At the PET-OMat-S (machine-learned potential) level, AlB2P3 (Cmc21) (at 16 GPa) shows an average volume per atom of 13 A^3/atom. According to DFT (PBEsol), PtPdSi (Pm) (under biaxial strain of +2.25% in the (001) plane, other dimensions fixed) has a theoretical band-gap energy of 0.0 eV. At the DFT (PBEsol) level, Ca3Zr2O7 (I4/mmm) shows a CBM effective mass of 0.53 m_e. According to DFT (PBE), a two-dimensional (2D) nanosheet of LiInCl4 (remark: without LO-TO splitting) has a top zone-centre optical mode of 331 cm^-1. According to HSE06 hybrid DFT, a two-dimensional (2D) nanosheet of TiZr2S4Se2 has a conduction band minimum below the vacuum level of 5.1 eV. According to PBE+D4, SrCd2Ag (P4/mmm) has a Fermi-surface average of v_F of 5.660 10⁵ m/s. According to r2SCAN meta-GGA, Na2ZnSiO4 (Pc) (-1.2% biaxial strain parallel to (001)) has an elastic strain energy of 1.012 meV per atom and an average in-plane stress (σ_xx + σ_yy)/2 (tensile > 0) of -0.944 GPa. According to HSE06 hybrid DFT, BaZnOS (Cmcm) has a theoretical band-gap energy of 3.4 eV. When BaZnOS (Cmcm) is measured, the band gap is 3.9 eV (powder, diffuse reflectance). According to DFT (PBEsol), ordered Ta0.5Nb0.5C (P4/mmm) has a unit-cell edge length a of 3.144 Å, a unit-cell edge length c of 4.446 Å, a ρ of 11.26 g/cm^3 and a mean nearest-neighbor separation of 2.223 Å. At the DFT (PBE) level, Si2GeSn (P-4m2) (+0.75% biaxial strain in the (001) plane) shows a unit-cell edge length a of 4.156 Å, a unit-cell edge length c of 5.819 Å, a ρ of 4.089 g/cm^3, a mean nearest-neighbor separation of 2.509 Å, a shortest Si–neighbor distance in the first coordination shell of 2.479 Å and a maximum distance from Si to its first-shell neighbors of 2.597 Å. At the PET-OMat-S (machine-learned potential) level, Sr2Fe2OS2F2 (I4/mmm) (uniaxial [100] strain of -1%) shows an elastic strain energy of 0.632 meV per atom and a uniaxial stress (tension positive) of -1.185 GPa. At the DFT-LDA level, B2NAs (P-6m2) shows a theoretical smallest direct gap of 0.470 eV.